First-principles data

## Al8Sb7N (C2)
r2SCAN+rVV10 results
bulk modulus: 66 GPa

## ordered YTe0.25Se0.75 (P6_3/mmc)
HSE06 hybrid DFT results
computed band gap: 0.00 eV

## HgAg4Si2S7 (Cc)
r2SCAN meta-GGA results
bulk modulus: 53 GPa

## Ni3ZrSi2 (C2/m)
r2SCAN, with faces that a learned potential relaxed and DFT didn't results
formation energy of a 5 nm particle, from slabs that a learned potential relaxed and DFT didn't: -0.525 eV per atom

## InCd2CuSe4 (I-42m)
HSE06 hybrid DFT results
computed band gap: 1.04 eV
observed: InCd2CuSe4 (alloy, F-43m): band gap 1.05 eV

## cubic BSb
r2SCAN meta-GGA results
formation energy: 0.30 eV per atom

## calcium ferrite-type CaAl2O4 (Pnma)
r2SCAN+rVV10 results
net magnetic moment: 0.00 μB per atom

## ordered Sn0.125Ge0.875Te (R3m)
HSE06 with spin-orbit coupling results
band gap with spin-orbit coupling in HSE06: 0.50 eV
spin splitting at the valence edge in HSE06: 14 meV
linear coefficient of the valence edge's spin splitting in HSE06: 0.71 eV Å
share of Rashba's pattern in the valence edge's spins in HSE06: 100 %
share of the valence edge's spins on one axis in HSE06: 50 %
overall share of the valence edge's spins on one axis in HSE06: 50 %

## Fe6ZnPbCa8Si16O48 (C2)
r2SCAN+U results
density: 3.85 g/cm³
energy above competing phases: 25 meV/atom

## MoHf7Zn16O32 (C2/m)
r2SCANh results
remark: the magnetic order is undecided
net magnetic moment: 0.04 μB per atom

## In3Pt2 (P-3m1), (0001) surface plane
r2SCAN+rVV10 results
surface energy: 1.26 J/m²

## Ag6Pd7 (R-3m)
r2SCAN meta-GGA results
volume: 16.7 Å³ per atom